According to HISS, BeGeAs2 in I-42d has a calculated band-gap energy of 1.6 eV.

According to HSE06+D3, AlAsSiSe in P3m1, trigonal (-1% uniaxial strain along [11-20]) has a calculated band-gap energy of 1.7 eV.

According to r²SCAN, HfZrAsP in P-6m2, hexagonal has a calculated band-gap energy of 0.0 eV.

When CaSe (Fm-3m) is measured, the band gap is 3.85 eV (NaCl structure, 2 K, indirect, X-Gamma). At the HSE06 level, NaCl-type CaSe shows a calculated band-gap energy of 3.0 eV.

Measurements on ZnO2 (Pa-3) find a band gap of 4.5 eV (nanostructure, optical measurement). According to DSH, zinc oxide (ZnO2) in Pa-3, cubic has a calculated band-gap energy of 5.9 eV.

At the PBEsol level, MgSc2In3 in P2/m shows a calculated band-gap energy of 0.0 eV.

According to B3LYP, CuAl3P2Se2 in P-4m2, tetragonal has a calculated band-gap energy of 2.5 eV.

Experiment gives CdO (Fm-3m) an optical gap of 2.1 eV (mostly optical data, may exceed electronic gap). At the HISS level, B1 CdO shows a calculated band-gap energy of 1.9 eV.

According to HSE03, N3SO2F in Cc, monoclinic has a calculated band-gap energy of 5.8 eV.

According to mBEEF, Be3Zn2S3Se2 in R3m, rhombohedral has a calculated band-gap energy of 2.7 eV.

According to LC-ωPBE, hafnium tin oxide (HfSn2O6) in P-31m, trigonal has a calculated band-gap energy of 10.7 eV.

According to GW (G₀W₀@HSE06), strontium calcium gold phosphide (SrCaAuP) in F-43m, cubic has a calculated band-gap energy of 1.0 eV.